With r²SCAN, we obtain for ordered W₂Al₀.₅Ga₀.₅ (Cmmm, No. 65) an atomic volume of 15.5 Å^3/atom. With PBEsol, we obtain for CMgN₂ (R-3m, No. 166) (under uniaxial strain of -1% in the [0001] direction) a computed Eg of 3.74 eV. Experiment gives MnPt (P4/mmm) a volume of 14.66 Å³/atom (diffraction). Calculations on MnPt (Pm-3m, No. 221) with r²SCAN (remark: not the ground state) yield an atomic volume of 15.1 Å^3/atom. With HSE06, we obtain for Ca₂HfS₄ (I4/mmm, No. 139) an absorption edge at α = 10 μm⁻¹ of 2.874 eV, a reflectance R at λ = 589 nm of 21.71 %, a refractive index n (λ = 589 nm) of 2.744, an extinction coefficient k at 589 nm of 0.015, a refractive index n (λ = 193 nm) of 2.080 and an extinction coefficient k at 193 nm of 1.464. Calculations on BaZnGa2Al (I-4m2) with LDA yield an atomic volume of 20.9 Å^3/atom. Calculations on GeSb (Fm-3m, No. 225) (at the lattice parameters of AuSb) with SCAN+rVV10 yield a DOS within ~0.2 eV of EF of 0.443 states/eV per atom. With r2SCAN-L, we obtain for NiPtRuW (Pmmm, No. 47) (remark: doubtful: it includes the strain energy of another functional's geometry) a mixing energy relative to WRu₂Ni and WPt₂Ni in the P4/mmm structure of -69.01 meV per atom. With PBEsol, we obtain for HfRu2B2 (I4/mmm) (at 4 GPa) (remark: without LO-TO splitting) a maximum zone-center phonon frequency (no LO-TO splitting) of 589 cm-1. With PBEsol, we obtain for AsNb₃Sb₃Ta (Pmm2, No. 25) (remark: without LO-TO splitting) a maximum zone-center phonon frequency (no LO-TO splitting) of 251 cm-1. Calculations on Ca4BiTe2Br (I4/mmm) (at 2 GPa) with HSE06 yield a computed minimum direct energy gap of 1.631 eV. Calculations on GaAlPN (Pmm2) with r²SCAN yield a density ρ of 3.891 g cm⁻³, a ⟨dNN⟩ of 2.066 Å, an a-axis lattice constant of 3.485 Å, a b-axis length of 3.540 Å, a c of 4.902 Å and a N-site bond length averaged over the 4 nearest neighbours of 2.017 Å. With PET-OMat-S (machine-learned potential), we obtain for Au₂CaMg (P4/mmm, No. 123) an atomic volume of 21.1 Å^3/atom.